Calculated properties

calcium zirconate (CaZrO₃), slab model of the (010) surface, thickness t ≈ 10 Å (ordered-cell indices) by DFT-LDA -> VBM depth below vacuum 3.52 eV
Mn₃Ge (P6₃/mmc), antimony-on-germanium substitution, substitution level 1/6 by PBEsol+DMFT -> maximum PM-phase persistent d-shell moment 1.692 μB, maximum short-time (τ = 0) d-shell moment 2.499 μB
Sn₃Sb₄ (C2/m), bismuth-on-tin substitution (site 1 of 3), substitution level 1/18 by GGA-PBEsol -> substitution energy E_sub 0.24 eV
Na₂ScSbS₄ (P2/m) by PET-OMat-S+D3(BJ) (machine-learned potential) -> formation energy per atom -1.34 eV atom⁻¹
Ca₂Pt₃InAl₄ (P4̄m2), neutral calcium self-interstitial, 30-atom supercell by rev-vdW-DF2 -> near-Fermi-level density of states (DOS, window half-width ≈ 0.4 eV) 0.456 states/eV per atom
yttrium niobate (YNbO₄) (P2/c), neutral niobium self-interstitial, pure-element reservoirs, 24-atom supercell by MACE-MPA-0 (machine-learned potential) -> energy of formation 3.18 eV
Sn₄S₃SeTe₄ (Cm), neutral tin vacancy (site 3 of 3), pure-element reservoirs, 48-atom supercell by HSE (remark: doubtful: it includes the strain energy of another functional's geometry) -> energy of formation 0.79 eV
Li3BiO4 (Fmmm) by HLE16 -> strong-absorption onset (α = 10 μm⁻¹) 2.237 eV, 589 nm reflectivity 18.72 %, refractive index at 589 nm 2.445, extinction coefficient k at 589 nm 0.404, refractive index at 193 nm 1.175, extinction coefficient k at 193 nm 0.899
WMoSTe3 (P21/m), sheet, 2 layers by HSEsol -> calculated smallest direct gap 1.521 eV
Ta₃Mo₃CN₅ (P2) by HSE -> mean atomic volume 10.3 A^3/atom
Hf2Ta2AlC3 (P63/mmc) by HSE -> formation energy per atom -0.87 eV atom⁻¹
Ba₂TiS₃Se (Immm), (010) surface plane, 9.8 Å thin film by PET-OMat-S (machine-learned potential) -> surface formation energy 0.30 J m⁻²
Re₆Fe₆Al₃Ga (Fmm2) by PET-OMat-S (machine-learned potential) -> B_0 192 GPa
Hf4ZrC2N3 (I4mm), (110) surface, 9.1 Å film by GGA-PBEsol -> E_vac − E_F 2.72 eV
Sr3Bi2Se6 (R-3m), neutral Sr-on-Bi antisite, 33-atom cell by rMS-RPBEl -> calculated largest energy gap near the Fermi level 0.819 eV, calculated occupied-unoccupied gap 0.000 eV
Y₆Co₂Zn (Immm), iron-on-cobalt substitution (9-fold site), substitution level 1/8 by AM05 (remark: doubtful: it includes the strain energy of another functional's geometry) -> substitution energy E_sub 1.00 eV
NbWMoSe₆ (Cm), 2D sheet, thickness 1 layer by rVV10 -> cleaving energy 0.51 J m⁻²
TaRu₂Ge (I4/mmm), (100) surface plane, 4.1 Å thin film by r²SCAN -> surface formation energy 2.33 J m⁻²
Mo₂Ni (I4/mcm), (101) surface plane, 5.5 Å thin film by GGA-PBEsol -> surface formation energy 3.06 J m⁻²
Sb6Se6TeS2 (Cm) by r2SCAN+D3(BJ) -> mean atomic volume 27.3 A^3/atom
Tl₃CoCl₅ (I4/mcm) by r²SCAN -> lattice parameter along the a axis 8.382 angstrom, lattice constant c 14.49 angstrom; vs experiment: a = 8.431, c = 14.497 Å (diffraction)
LaPt4Zn (F-43m), Ag substituting for Pt, 1 in 16 by rVV10 -> near-Fermi-level density of states (DOS, window half-width ≈ 0.4 eV) 0.396 states/eV per atom
Cd₂Al₈Sb₂AsP₅Se₂ (Pm) by GGA-PBEsol -> mean atomic volume 23.6 A^3/atom
BaMgAu (P-62m), (10-10) surface, 21.0 Å film by r²SCAN -> near-Fermi-level density of states (DOS, window half-width ≈ 0.2 eV) 0.713 states/eV per atom